Formula	Symmetry	Case	observed	Method	Remark	Result
ordered CdSn₀.₅Ge₀.₅P₂	I-4	-	-	revTPSS	-	reciprocal of the direction-averaged inverse hole effective mass 0.155 mₑ
Zr₅Te	C2/m	-	-	SOGGA	doubtful: it relaxed to a cell whose proportions differ from the given one's by over 8%	density of states N(E) averaged over approximately E_F ± 0.2 eV 1.128 states/eV per atom
YScAg₂Ge₂	P3m1	-	-	DFT-PBEsol	-	lowest zone-center optical phonon frequency (negative if imaginary) 85.19 cm⁻¹
MgCdHgTe₃	Cm	-	-	DFT (LDA)	-	average volume per atom 33 Å³ per atom
RbAu₅	P6/mmm	-	-	DFT (LDA)	-	density of states N(E) averaged over approximately E_F ± 0.2 eV 0.227 states/eV per atom
Sc₂ZrZn₆	P6/mmm	-	-	MS-PBEl	-	density of states N(E) averaged over approximately E_F ± 0.2 eV 0.717 states/eV per atom
GeSi9	I-4	-	-	GFN1-xTB (tight binding)	-	reciprocal of the direction-averaged inverse hole effective mass 0.281 mₑ; Voigt–Reuss–Hill shear modulus 45.46 GPa; Hill Young's modulus E_H 115.2 GPa; stiffness matrix element C11 134.8 GPa; stiffness matrix element C12 52.05 GPa
cubic silicon diarsenide	-	-	-	hybrid DFT (HSE06)	-	density of states N(E) averaged over approximately E_F ± 0.4 eV 0.122 states/eV per atom
ZrPtPdMg	F-43m	-	-	HSE03	-	density of states N(E) averaged over approximately E_F ± 0.2 eV 0.522 states/eV per atom; mean Fermi speed 6.396 10⁵ m/s; Voigt–Reuss–Hill shear modulus 38.85 GPa; Hill Young's modulus E_H 106.9 GPa; stiffness matrix element C11 174.4 GPa; stiffness matrix element C12 129.0 GPa
ScSbS₂	C2/c	-	-	hybrid DFT (HSE06)	-	density of states N(E) averaged over approximately E_F ± 0.2 eV 0.151 states/eV per atom
chalcopyrite zinc silicon nitride	-	+3% equibiaxial strain in (110)	-	GLLB-SC	-	calculated E_gap 4.6 eV
CaNi₄O₈	R-3m	+1.5% biaxial (0001) strain at constant perpendicular cell length	-	DFT-PBEsol	-	magnetic moment 0.1 μB/atom
Ga2AlPAs2	Imm2	-	-	DFT (r2SCAN)	-	average volume per atom 22 Å³ per atom
ordered Hf₀.₅Ti₀.₅NiSi₄	P2/m	-	-	PET-OMat-S (machine-learned potential)	-	formation enthalpy -0.3 eV/atom
Ba₂Nb₂O₇	C2/m	-	-	DFT (r2SCAN)	-	lowest zone-center optical phonon frequency (negative if imaginary) 56.23 cm⁻¹
Zr₂O	P-3m1	-	-	DFT (LDA)	-	lowest zone-center optical phonon frequency (negative if imaginary) 110.8 cm⁻¹
In2Ga2SbN5	R3m	-	-	GFN1-xTB (tight binding)	-	average volume per atom 15 Å³ per atom
ordered AgAuTe₀.₅Se₀.₅	Cmm2	-	-	MACE-MPA-0+D3(BJ) (machine-learned potential)	-	average volume per atom 25 Å³ per atom
PbCd₃Te₄	Cm	-	-	DFT-PBEsol	-	effective mass of electrons 0.20 mₑ
27R-silicon carbide	R3m	+3% strain along [1-100], no Poisson relaxation	unstrained SiC (3-layer polytype, F-43m): highest zone-centre phonon = 795 cm⁻¹ (Raman)	DFT-PBEsol	without LO-TO splitting	highest-frequency Γ mode without LO–TO splitting 921 cm⁻¹
Ca₅B₃O₉F	Cm	ε_[010] = -1.5%, uniaxial	-	MVS	-	calculated E_gap 5.2 eV
Mg2SnGeN4	Pmn21	-	-	DFT-PBEsol	-	Voigt–Reuss–Hill shear modulus 70.93 GPa; Hill Young's modulus E_H 182.3 GPa; ν_H 0.285; longitudinal sound velocity v_l (polycrystalline) 7.006 km/s; v_t (polycrystal) 3.840 km/s
RbMgN₃O₆	R3	-	-	DFT-PBEsol	doubtful	reciprocal of the direction-averaged inverse hole effective mass 3.521 mₑ
BaAuO₂	P6₃/mmc	+1.12% [0001]/[11-20] shear strain	-	DFT (r2SCAN)	-	density of states N(E) averaged over approximately E_F ± 0.2 eV 1.555 states/eV per atom; strain energy 0.050 meV/atom; shear stress 0.059 GPa